r²SCAN+U gives Ca2MnO3 [C2/m, No. 12] a largest site-resolved magnetic moment of 4.33 μ_B, a spontaneous magnetization of 0.00 T and an energy advantage of parallel spin alignment over the best alternative arrangement of -5 meV per magnetic atom.

As measured, MnFe2O4 (spinel, Fd-3m) has a density of 5 g/cm³ (293 K). r²SCAN+U predicts that manganous ferrite [Cmcm, No. 63] has a ρ of 5.42 g/cm³ and an energy relative to competing phases of 83 meV atom⁻¹.

r²SCAN+rVV10 gives Bi3RuI2 [C2/m] a net spin moment of 0.00 Bohr magnetons per atom.

HSE06 predicts that Na2CaBiH [P4/mmm, No. 123] has an E_form of -0.57 eV atom⁻¹.

r²SCAN predicts that Na5EuO4 [P-42m, No. 111] has a ρ of 3.51 g/cm³, an energy relative to competing phases of 189 meV atom⁻¹ and a cohesive energy of 3.55 eV atom⁻¹.

r²SCAN gives SrAuP [P-6m2, No. 187] an E_form of -1.03 eV atom⁻¹.

r²SCAN+rVV10 predicts that BiTeI [P42/mmc] has a net spin moment of 0.00 Bohr magnetons per atom.

Measurements on EuPb (P4/mmm) find a volume of 31.31 Å³/atom (diffraction). r²SCAN+rVV10 gives EuPb [P4/mmm, No. 123] a cell volume per atom of 30.4 A^3/atom.

r²SCAN+rVV10 predicts that lead chloroiodide [F-43m, No. 216] has a net spin moment of 0.00 Bohr magnetons per atom.

r²SCAN gives hexagonal InGaO3 a G-modulus of 83 GPa and an E of 218 GPa.

r²SCAN+U predicts that CoMn2F6 [C2/c, No. 15] has a largest site-resolved magnetic moment of 4.23 μ_B, a spontaneous magnetization of 0.00 T and an energy advantage of parallel spin alignment over the best alternative arrangement of -13.5 meV per magnetic atom.

r²SCAN gives picotpaulite (TlFe2S3) an E_form of -0.59 eV atom⁻¹.